Calculated properties

hcp Cu in P63/mmc | DFT-PBE | volume: 11.9 Å³ per atom [expt.: Cu (Fm-3m): volume 11.81 Å³/atom (diffraction)]
Hf3SiO8 in C2/m | DFT-PBEsol | volume: 11.1 Å³ per atom